First-principles data

Q: What does WC give for NaGaS2 (P-3m1)?
A: The volume is 19 Å³/atom.

Task: estimate the r2SCAN+D3(BJ) result for AlGa3Sb2As2 (P3m1) (at p = 4 GPa).
Answer: volume 24 Å³/atom

Task: estimate the DFT (PBEsol) result for Zn2GaAl (C2/m).
Answer: lowest optical phonon at the zone centre (negative if imaginary) 66.09 cm⁻¹

Task: estimate the DSH result for WZ indium(III) phosphide.
Answer: calculated smallest direct gap 1.423 eV
Measurements on InP (P63mc) find a band gap of 1.42 eV (nanostructure, 300 K, photoluminescence).

Task: estimate the DFT (r2SCAN) result for LaAg2GeSi (I4mm).
Answer: volume 20 Å³/atom

Task: estimate the GW (G₀W₀@r2SCAN) result for Sr2ZnS2F2 (P-4m2).
Answer: calculated smallest direct gap 4.492 eV

Task: estimate the PBE0-1/3 result for CsRbKIrBr6 (F-43m).
Answer: volume 35 Å³/atom

Task: estimate the r2SCAN+SOC result for K2SnZn2Te4 (C2/m).
Answer: volume 33 Å³/atom

Task: estimate the DFT (r2SCAN) result for Ga2LuAlS6 (R3).
Answer: hole mass (harmonic mean over directions) 0.963 m_e

Q: What does rVV10 give for HfSnSe4 (P-1)?
A: The volume is 27 Å³/atom.

Q: What does DFT (r2SCAN) give for Si4C3Ge (I-42m) (+1% uniaxial strain along [110])?
A: The energy relative to the unstrained cell is 1.313 meV/atom and the uniaxial stress, positive in tension is 3.386 GPa.

Q: What does DFT (PBEsol) give for RhSn2 (Fm-3m) (+2% biaxial strain in the (001) plane)?
A: The density of states within about 0.2 eV of the Fermi level is 0.396 states/eV per atom, the mean Fermi velocity is 8.068 10⁵ m/s, the energy relative to the unstrained cell is 7.944 meV/atom and the mean in-plane stress, positive in tension is 3.085 GPa.

Task: estimate the DFT (r2SCAN) result for BaAgZnGa2 (I-4m2).
Answer: formation energy -0.3 eV/atom

Task: estimate the MACE-MPA-0 (machine-learned potential) result for Na2PbHgCl6 (R3) ([1-100] axis strained uniaxially by +1.5%).
Answer: volume 28 Å³/atom

Task: estimate the DFT (r2SCAN) result for Ir6SiGe (I-42m) ([001] axis strained uniaxially by +1.5%) (remark: without LO-TO splitting).
Answer: highest zone-center phonon 397 cm-1

Task: estimate the SevenNet-0 (machine-learned potential) result for WInO4 (P2_1/c) (under uniaxial strain of -3.6% in the [100] direction, other dimensions fixed).
Answer: energy relative to the unstrained cell 11.51 meV/atom and uniaxial stress, positive in tension -8.220 GPa